In the lab, GeSe (Pnma) at ambient pressure shows a volume of 22.91 Å³/atom (diffraction). With rev-vdW-DF2, we obtain for alpha-GeSe (pressurized to 2 GPa) a volume per atom of 22.3 Å3/atom.